{"formula": "NaAgF2", "sg": "P3m1", "xc": "r²SCAN", "average volume per atom [A^3/atom]": 14.1}
{"formula": "V₅Sn₂Sb", "sg": "I4/mcm", "xc": "r²SCAN", "average volume per atom [A^3/atom]": 17.9}
{"formula": "Li₃CoPt₄", "sg": "I4/mmm", "xc": "r²SCAN", "average volume per atom [A^3/atom]": 13.2}
{"formula": "KVO(PO₄)", "sg": "P4/n", "xc": "r2SCAN+U", "average volume per atom [A^3/atom]": 15.3, "measured": "KVO(PO4) (Pna21): volume = 13.35 Å³/atom (diffraction)"}
{"formula": "Mn₄CuAl₄Ge", "sg": "P4/m", "xc": "r²SCAN", "average volume per atom [A^3/atom]": 13.7}
{"formula": "HfZrSnO₅", "sg": "P2₁/c", "xc": "r2SCAN+rVV10", "average volume per atom [A^3/atom]": 13.0}
{"formula": "CuMgOF₂", "sg": "P1", "xc": "r²SCAN", "average volume per atom [A^3/atom]": 10.8}
{"formula": "MgGa₂SnO₆", "sg": "Pna2₁", "xc": "r²SCAN", "average volume per atom [A^3/atom]": 10.9}
{"formula": "ZrWSe4", "sg": "P63/mmc", "xc": "r2SCAN+rVV10", "average volume per atom [A^3/atom]": 24.9}
{"formula": "Li₁₃Mn₁₇O₄₀", "sg": "P1̄", "xc": "r2SCAN+U", "average volume per atom [A^3/atom]": 9.6}
{"formula": "MnMoO₆", "sg": "Pc", "xc": "r²SCAN", "average volume per atom [A^3/atom]": 11.8}
{"formula": "Cr₃Ni₂C", "sg": "P4₁32", "xc": "r²SCAN", "average volume per atom [A^3/atom]": 10.8}
{"formula": "Ru₂P₂S", "sg": "Pbcn", "xc": "r2SCAN+rVV10", "average volume per atom [A^3/atom]": 15.0}
{"formula": "Li₃Ni₂RuO₆", "sg": "C2", "xc": "r2SCAN+U", "average volume per atom [A^3/atom]": 8.9}
{"formula": "Sc4MgSi2", "sg": "Ibam", "xc": "r²SCAN", "average volume per atom [A^3/atom]": 20.7}
{"formula": "Bi₂SnO₆", "sg": "P1̄", "xc": "r²SCAN", "average volume per atom [A^3/atom]": 13.6}